Calculated properties

With r2SCAN, we obtain for Fe2 Sn1 V1 (space group Fm-3m, #225) an interband ε2 at 0.5 eV of 35, an interband ε2 at 0.75 eV of 32, an interband ε2 at 1 eV of 34, an interband ε2 at 1.25 eV of 28, an interband ε2 at 1.5 eV of 27 and an interband ε2 at 2 eV of 25.

With r2SCAN, we obtain for Cs4 O13 U2 V2 (space group Pmmn, #59) a V/N of 20 Å³ per atom. Experiment gives it a volume of 19.35 Å³/atom (diffraction).

Calculations on F6 Ga1 Na1 Zn1 (space group P-31c, #163) with r2SCAN yield an electron DOS mass mde of 0.57 mₑ, a conduction-band effective DOS at room temperature of 1.1e+19 per cm³, a gap to the next-higher conduction band of 1.07 eV, a hole eff. mass of 25 mₑ, a mh* (DOS) of 36 mₑ and an effective density of states at the valence band edge at room temperature of 5.3e+21 per cm³.

Calculations on O10 Pa1 U4 (space group I4/m, #87) with HSE06 yield a highest U on-site moment magnitude within atom-centered spheres of 1.86 Bohr magnetons and a highest Pa on-site moment magnitude within atom-centered spheres of 0.17 Bohr magnetons.

Calculations on La2 Np1 O8 Tl1 (space group P2/m, #10) with r2SCAN yield a zz component of the Np electric-field-gradient tensor in its principal axis system of 62.3 ×10²¹ V/m² and a ηQ(Np) of 0.02.

With r2SCAN, we obtain for Co2 Ni1 Sc3 Sn3 (space group P-62m, #189) a ⟨ε2^inter⟩ (800–2500 nm) of 21.

With r²SCAN shifted to the HSE06 gap, we obtain for Al1 Ba2 Cu2 F12 (space group P-1, #2) a refractive index at 589 nm for light polarized at 57° to b of 1.35, a refractive index at 589 nm in a direction 16° from the a axis of 1.64 and a principal refractive index at 589 nm (axis inclined 33° to c) of 1.71.

With HSE06, we obtain for C3H3MnNaO6 (space group P2_13, #198) a calculated E_gap of 5.0 eV.

With r2SCAN, we obtain for Hf2 Zn1 Zr1 (space group P4/mmm, #123) an average Hf Bader charge of 0.31 e, an average Zr Bader charge of 0.55 e and an average Zn Bader charge of -1.17 e.

With r2SCAN, we obtain for Hf3 Na4 Pa1 S8 (space group R-3m, #166) a zz component of the Hf electric-field-gradient tensor in its principal axis system of 4.94 ×10²¹ V/m², a ηQ(Hf) of 0.67, a Hf NQCC (absolute value) of 402 MHz and a highest Hf NQR frequency of 82.1 MHz.

With r2SCAN, we obtain for Sc6IrAg5 (space group Cmmm) a N(EF) including spin-orbit coupling of 0.64 per eV per atom.

With r2SCAN, we obtain for Ca2WO5 (space group P21/c) a calculated E_gap of 3.2 eV.